First-principles data

Li8B18O (space group C2/m) | r2SCAN | calculated minimum direct band gap 1.23 eV
SiSe2 (space group I-42d) | HSE06 | calculated minimum direct band gap 3.51 eV
Sn2KF5 (space group P-1) | HSE06 | calculated minimum direct band gap 4.29 eV
m-ZrLi2O3 | r2SCAN+rVV10 | calculated minimum direct band gap 4.47 eV; vs experiment: smallest direct gap 5.5 eV (powder, UV-vis diffuse reflectance)
AgInGeSe4 (space group I-4) | HSE06 | calculated minimum direct band gap 2.01 eV
RhLiF4 (space group P2_1/c) | HSE06 | calculated minimum direct band gap 3.14 eV
CuLaTeSe (space group P3m1) | HSE06 | calculated minimum direct band gap 2.44 eV
Pb2InTaO6 (space group R3) | HSE06 | calculated minimum direct band gap 4.05 eV | ρ 9.62 g/cm^3 | signed distance to the hull of all other phases (positive above) 46 meV per atom
Ra2H3Br (space group P-3m1) | HSE06 | calculated minimum direct band gap 3.51 eV
YOBr3 (space group P21) | HSE06 | calculated minimum direct band gap 2.92 eV
BeLiN (space group P4/nmm) | HSE06 | calculated minimum direct band gap 5.34 eV
CsH (space group P-6m2) | HSE06 | calculated minimum direct band gap 3.58 eV; vs experiment: CsH (Fm-3m): band gap 4.4 eV (at zero pressure)
NbTlOF4 (space group Pmna) | HSE06 | calculated minimum direct band gap 4.40 eV | calculated band gap including spin-orbit coupling 4.06 eV
AlCsH4 (space group F-43m) | HSE06 | calculated minimum direct band gap 5.75 eV
CdAs2 (space group I4_122) | HSE06 | calculated minimum direct band gap 1.50 eV | ρ 5.69 g/cm^3 | signed distance to the hull of all other phases (positive above) 8 meV per atom; vs experiment: density 5.64 g/cm³ (tetragonal)
Ac2O3 (space group P-3m1) | HSE06 | calculated minimum direct band gap 5.24 eV | ρ 9.16 g/cm^3 | signed distance to the hull of all other phases (positive above) 9 meV per atom; vs experiment: density 9.19 g/cm³ (hexagonal, 293 K)
monoclinic Ga2S3 (space group Cc) | HSE06 | calculated minimum direct band gap 2.98 eV; vs experiment: band gap 2.8 eV
MgSbO4B (space group Pnma) | HSE06 | calculated minimum direct band gap 4.70 eV | calculated band gap including spin-orbit coupling 4.64 eV | ρ 3.97 g/cm^3 | signed distance to the hull of all other phases (positive above) 69 meV per atom
K3TeO4F (space group P-43m) | HSE06 | calculated minimum direct band gap 5.08 eV
AlBeNaF6 (space group P-31c) | HSE06 | calculated minimum direct band gap 10.63 eV
SbF3 (space group Pnma) | HSE06 | calculated minimum direct band gap 6.30 eV
Cs2SiF6 (space group Fm-3m) | HSE06 | calculated minimum direct band gap 9.07 eV | ρ 3.69 g/cm^3 | signed distance to the hull of all other phases (positive above) -78 meV per atom
Cs2TeCl (space group C2/m) | r2SCAN+rVV10 | calculated minimum direct band gap 1.43 eV
K2B12H3I9 (space group R3) | HSE06 | calculated minimum direct band gap 3.82 eV